Computed values

- Ca2LaCu4Ga2 (C2/m): DFT (PBEsol) lowest Γ-point phonon frequency excluding acoustic modes (imaginary reported as negative) 62.55 1/cm
- SrPdAuSi₂ (I4̄m2): r2SCAN meta-GGA lattice constant a 4.375 Å, length of lattice vector c 9.985 Å, volumetric mass density 7.771 g/cm³, nearest-neighbor distance averaged over all atoms 2.648 Å, minimum atomic pair distance r_min 2.425 Å
- (101̄0) Hf₂V₃Fe surface (P6₃/mmc), film 13.3 angstroms in thickness: PET-OMat-S (machine-learned potential) E_surf 2.3 J m⁻²
- hexagonal nickel nitride, substitutional P impurity at the N site (PN), 1-in-6 replacement: HISS electronic density of states near the Fermi level (within about 0.4 eV) 0.327 states/eV per atom
- (010) Pb₃SSe₂ surface (C2/c), film 12.8 angstroms in thickness: HSE06 hybrid DFT ionization potential 4.9 eV
- (110) AgSnInSe₃ surface (Cmcm), film 11.3 angstroms in thickness: r²SCAN+rVV10 ionization potential 5.6 eV
- PtPd3Te8 (C2/m): rev-vdW-DF2 theoretical bandgap energy 0.0 eV
- VIrCoGa (F4̄3m), neutral Ir vacancy (Vac_{Ir}), 32-atom supercell: r2SCAN meta-GGA electronic density of states near the Fermi level (within about 0.4 eV) 0.530 states/eV per atom, spin polarization near the Fermi level 61.73 %, total spin magnetic moment of the cell 13.02 μB, maximum atom-resolved spin moment 1.645 μB
- Sc₃Pd₂In₃ (P6̄2m): DFT (PBEsol) ΔH_f -0.7 eV/atom
- Mg2SeTe (P4/mmm), Sb substituting for Se, 25% Sb: DFT-LDA theoretical gap between the highest occupied and lowest unoccupied levels 0.000 eV
- (001) Ta₆WC₇ surface (C2/m), film 13.9 angstroms in thickness: DFT (PBEsol) E_surf 2.6 J m⁻²
- K₂CuCoH₆ (P3̄m1): r2SCAN meta-GGA ΔH_f -0.2 eV/atom
- Ta₃NbNi₄ (I4mm): DFT-LDA (remark: doubtful: it includes the strain energy of another functional's geometry) ΔH_f -0.2 eV/atom
- Ni3Sn-type Ni₃In, substitutional Pt impurity at the In site (PtIn), 1-in-6 replacement: HSE06 hybrid DFT (remark: doubtful) total spin magnetic moment of the cell 12.71 μB
- Sc₂TeSe (P6̄m2), neutral Te vacancy (VTe), 36 atoms per supercell, pure elements as reference: PET-OMAD-S (machine-learned potential) energy of formation 3.8 eV
- K₂NaYCl₆ (R3̄): DD-r²SCANH theoretical bandgap energy 8.8 eV
- Pt₂Sn₅ (R3̄m): DFT (PBEsol) electronic density of states near the Fermi level (within about 0.2 eV) 0.377 states/eV per atom
- thallium oxychloride, substitutional S impurity at the Cl site (SCl) in a sheet, 1-in-8 replacement: DFT (PBEsol) total spin magnetic moment of the cell 1 μB, maximum atom-resolved spin moment 0.700 μB
- (101) CaNi₂Cu₄ surface (I4/mmm), film 11.3 angstroms in thickness: r2SCAN meta-GGA theoretical bandgap energy 0.0 eV
- In₃Ga₃As₄Sb₂ (Pm), neutral Ga vacancy (VGa) (site 3 of 3), 24-atom supercell: r2SCAN meta-GGA average outward relaxation of the first-neighbor shell around the defect -0.508 Å, max. displacement of host atoms 2.097 Å
- In2GeS (I-42d), (110) surface, 8.5 Å film: SCAN ionization potential 4.9 eV
- SiSbTe₃ (R3̄), two-dimensional crystal, 2-layer: r²SCAN+D3(BJ) nearest-neighbor distance averaged over all atoms 2.591 Å, thickness between the outermost atoms 11.15 Å, average interlayer spacing 7.239 Å
- SrMgSn (Pnma), (010) surface, 9.7 Å film: HSE06 hybrid DFT (remark: doubtful: it includes the strain energy of another functional's geometry) E_surf 0.8 J m⁻²
- ZrMnZn₄ (F4̄3m): r2SCAN meta-GGA Θ_D (elastic) 386.6 K
- (110) calcium pyrovanadate surface (C2/m), film 5.6 angstroms in thickness: GW (G₀W₀@PBE) theoretical minimum direct energy gap 6.863 eV [lab value: bulk Ca2V2O7 (P-1): band gap 2.67 eV (powder, UV-visible absorption edge)]
- BaCaCdAs₂ (Cmc2₁), substitutional La impurity at the Ba site (LaBa), 1-in-6 replacement: r2SCAN meta-GGA lattice constant a 4.450 Å, b 17.68 Å, length of lattice vector c 7.123 Å, average bond length at the dopant site (5 nearest neighbors) 3.190 Å, ΔV_atom/V_atom -1.608 %
- (100) Ca₂ZrO₄ surface (Pbam), film 5.7 angstroms in thickness: HISS theoretical bandgap energy 3.7 eV
- AlB₃N₂P₂ (Cm), two-dimensional crystal, 2-layer: r²SCAN+D3(BJ) (remark: doubtful) electron affinity χ 3.7 eV
- BiAsTe₃ (P2₁/m): SevenNet-l3i5 (machine-learned potential) (remark: without LO-TO splitting) maximum zone-center phonon frequency (no LO-TO splitting) 168 1/cm
- LuAg₂O₄ (I4₁/a): SevenNet-0 (machine-learned potential) bulk modulus 119 GPa
- Nb₅BSi₃ (P6₃/mcm): OFR2 electronic density of states near the Fermi level (within about 0.4 eV) 0.459 states/eV per atom
- (101) tristrontium aluminate surface (I4/mmm), film 11.0 angstroms in thickness: sX-LDA theoretical bandgap energy 3.5 eV [lab value: bulk Sr3Al2O6 (Pa-3): band gap 6.3 eV]